How well do first-principles methods describe Rh (Fm-3m)?

### Transverse speed of sound
| source | value | notes |
|---|---|---|
| lab | 3470 m/s, or 3.47 km/s | - |
| lab | 3.64 km/s | polycrystal |
| DFT (r2SCAN) | 3.628 km/s | calculated |
| rSCAN | 3.618 km/s | calculated |
| OFR2 | 3.65 km/s | calculated |
| PW91 | 3.51 km/s | calculated |
| DFT (PBEsol) | 3.72 km/s | calculated |
| revPBE | 3.49 km/s | calculated |
| r2SCAN+rVV10 | 3.67 km/s | calculated |
| RPBE | 3.47 km/s | calculated |
| DFT (PBE) | 3.555 km/s | calculated |
| r2SCAN+D3 | 3.67 km/s | calculated |
| DFT-LDA | 3.778 km/s | calculated |
| PET-OMAD-S (machine-learned potential) | 3.745 km/s | calculated |
| LAK | 3.373 km/s | calculated |
| optB86b-vdW | 3.61 km/s | calculated |

### Young's modulus
| source | value | notes |
|---|---|---|
| lab | 372 GPa | fcc |
| lab | 379 GPa | fcc, 293 K |
| lab | 378 GPa | fcc, 293 K, dynamic |
| lab | 386 GPa | 293 K, 99% purity |
| WC | 418.7 GPa | calculated |
| PET-OMAD-S (machine-learned potential) | 438.9 GPa | calculated |
| hybrid DFT (HSE06) | 437 GPa | calculated |
| OFR2 | 423 GPa | calculated |
| SCAN | 430 GPa | calculated |
| BLYP | 307 GPa | calculated |
| HSEsol | 474 GPa | calculated |
| rSCAN | 409.8 GPa | calculated |
| DFT (PBEsol) | 438.9 GPa | calculated |
| r2SCAN0 | 467 GPa | calculated |
| DFT (PBE) | 385.1 GPa | calculated |
| DFT-LDA | 463.2 GPa | calculated |
| GFN1-xTB (tight binding) | 224.4 GPa | calculated |
| PBE0 | 450 GPa | calculated |

### Plasma energy
| source | value | notes |
|---|---|---|
| lab | 4.16 eV | from infrared Drude fit, optical |
| lab | 5.19 eV | from infrared Drude fit, optical |
| r2SCAN+rVV10 | 10.33 eV | calculated |
| DFT (PBE) | 9.861 eV | calculated |
| AM05 | 9.807 eV | calculated |
| TPSS | 10.09 eV | calculated |
| DFT-LDA | 10.25 eV | calculated |
| WC | 9.838 eV | calculated |
| DFT (PBEsol) | 10.22 eV | calculated |
| LDA (VWN) | 10.24 eV | calculated |
| SCAN | 10.43 eV | calculated |
| optB86b-vdW | 10.09 eV | calculated |
| DFT (r2SCAN) | 10.32 eV | calculated |